Simulation summary

| formula | space group | method | result | measured |
|---|---|---|---|---|
| Mg3CdO4 | P-6m2 | SevenNet-l3i5 (machine-learned potential) | elastic stiffness coefficient c44 68.04 GPa; Voigt-Reuss-Hill Poisson ratio ν_VRH 0.348; speed of sound (longitudinal, polycrystalline) 6.587 km s⁻¹; speed of sound (shear waves, polycrystal) 3.181 km s⁻¹; Debye temperature derived from elastic moduli 454.6 K | - |
| normal spinel MgGa2O4 | - | HSE06 | formation energy -2.23 eV atom⁻¹ | - |
| Ca2AuCu | Amm2 | LAK | electronic density of states near the Fermi level (within about 0.2 eV) 0.519 states/eV per atom; average electron speed at the Fermi level 5.449 10⁵ m/s | - |
| ZnTe | P6_3/mmc | r2SCAN+SOC | atomic volume 23.7 Å^3/atom | ZnTe (F-43m): volume 28.08 Å³/atom (diffraction) |